compound  space group  case  functional  remark  result  measured
CdZn3S4  P-43m  (100) surface  r²SCAN+rVV10  -  surface formation energy 0.84 J/m²  -
K3Ge(OH)S3·H2O  P-1  (001) surface  r²SCAN+rVV10  -  ionization potential (IP) 4.69 eV  -
Sc7As2Te2  Imm2  -  r²SCAN+rVV10  -  total magnetic moment per atom 0.00 μ_B/atom  -
Mg4In5Ga  P-1  (201) surface  RPBE  relaxed again to a volume 8% larger than its try's  E_ads(Cl) from RPBE -1.47 eV  -
TlPb2Se3  Immm, #71  (010) surface  r²SCAN+rVV10  -  surface formation energy 0.38 J/m²  -
Ruddlesden-Popper Ba2ZrO4  I4/mmm, #139  -  r2SCAN  -  average volume per atom 16.9 Å3/atom  volume = 17.16 Å³/atom (diffraction)
Ba5OS4  R-3m, #166  -  r2SCAN  -  mass per unit volume 4.53 g/cc; energy above the convex hull of competing phases 57 meV per atom; cohesive energy of the solid 4.91 eV/atom  -
BaAu2F8  I-4  -  the study of doping limits (r²SCAN, against HSE06's band edges)  -  n-type Fermi-level pinning position below the conduction band edge 0.49 eV; p-type dopability limit above the valence band edge 0.36 eV; larger of the n-type and p-type doping limits 0.49 eV  -